Calculated properties

Formula & Space group & Case & Functional & Remark & Formation energy [eV atom⁻¹] & experiment \\
\hline
Fe-Co-Pt-Ni compound Fe$_3$Co$_3$Pt$_2$Ni$_2$ & P4mm & - & PBEsol & - & -0.04 & - \\
C12H16Cl2AgN4O2 & P-1, no. 2 & - & MACE-MPA-0 (machine-learned potential) & doubtful: it includes the strain energy of another functional's geometry & -0.26 & - \\
Sr2OsBiO6 & R-3 & - & LDA & - & -2.25 & - \\
BaAg2 & P6/mmm & - & PET-OMAD-S (machine-learned potential) & - & -0.21 & - \\
Mo-Co-Pt-Al compound MoCo$_5$PtAl & Amm2 & - & rSCAN & doubtful: it includes the strain energy of another functional's geometry & -0.04 & - \\
RuPt2PdSi4 & Pm & - & SevenNet-l3i5 (machine-learned potential) & - & -0.64 & - \\
BaFeCoP2 & C2 & - & BEEF-vdW & doubtful: it includes the strain energy of another functional's geometry & -0.82 & - \\
chromium cobalt germanide CrCoGe & P$\bar{6}$2m & - & PET-OMat-S (machine-learned potential) & - & -0.08 & - \\
Sr4Cd3Ga & Pmm2 & - & rVV10 & doubtful: it includes the strain energy of another functional's geometry & -0.34 & - \\
C16H14IN3S2 & P1 & - & PBEsol+D3(BJ) & doubtful: it includes the strain energy of another functional's geometry & 0.01 & - \\
Ag2TeCl6 & R-3 & R-3 order with 33% unlike pairs & r2SCAN+D3(BJ) & - & -0.68 & - \\
lanthanum osmium indium boride LaOs$_2$In$_2$B & P4/mmm & - & BEEF-vdW & - & -0.16 & - \\
V4Si2CN & P-3m1 & - & MS1 & - & -0.59 & - \\
Zr-Ir-Co compound Zr$_2$IrCo$_3$ & R$\bar{3}$m & - & LAK & doubtful: it includes the strain energy of another functional's geometry & -0.19 & - \\
In$_4$BP$_5$ & R3m & - & vdW-DF2 & - & 0.00 & - \\
Ba3SrSi2O8 & Amm2 & - & MACE-MPA-0 (machine-learned potential) & - & -2.78 & - \\
Cu$_2$CrGeSe$_4$ & I$\bar{4}$2m & - & LDA & doubtful: it includes the strain energy of another functional's geometry & -0.04 & - \\
C$_2$H$_7$N$_3$Se$_2$ & P$\bar{1}$ & - & TM & doubtful: it includes the strain energy of another functional's geometry & 0.01 & - \\
niobium vanadium silicide NbV$_2$Si$_6$ & C222 & - & revTPSS & doubtful: it includes the strain energy of another functional's geometry & -0.64 & - \\
NpN & Fm-3m & - & LDA & - & -1.13 & formation enthalpy -305 kJ/mol (298.15 K, assessed value, from vaporisation data near 2000 K, vapour pressure measurements) \\
PdRu8 & I4/mmm & - & HSE06 & - & 0.16 & - \\
Ga4TeSe3 & Cm & - & SevenNet-0+D3(BJ) (machine-learned potential) & - & -0.52 & - \\
SeS$_2$ & Pa$\bar{3}$ & - & PBEsol+D3(BJ) & - & 0.25 & - \\
Pd-Pt-Li-Zn compound PdPtLiZn & I4/mmm & - & PET-OMAD-S (machine-learned potential) & - & -0.53 & - \\
Co-Pt compound CoPt & Pnma & - & r2SCAN & - & -0.12 & CoPt (P4/mmm): formation enthalpy -25 kJ/mol (thermochemical compilation) \\
LuScC$_3$N$_6$ & Cm & - & PET-OMat-S (machine-learned potential) & - & -0.82 & - \\
Mg3LuAl2N3O3 & C2/m & - & HSE06 & - & -1.99 & - \\
SnSi7 & R-3m & - & r2SCAN & - & 0.09 & - \\
NiCu3InBi & P3m1 & - & PET-OMat-S (machine-learned potential) & doubtful: it relaxed to a cell whose proportions differ from the given one's by over 8% & 0.15 & - \\
Ta-W-Mo compound TaW$_2$Mo$_5$ & P4$_2$/mmc & - & LDA & doubtful: it includes the strain energy of another functional's geometry & -0.07 & - \\
PbSiO$_3$ & Pm$\bar{3}$m & - & SevenNet-l3i5+D3(BJ) (machine-learned potential) & - & -1.88 & PbSiO3 (alamosite, P2/c): formation enthalpy -273.83 kcal/mol \\
AgAsF$_4$ & P4/mmm & - & r2SCAN & - & -1.65 & - \\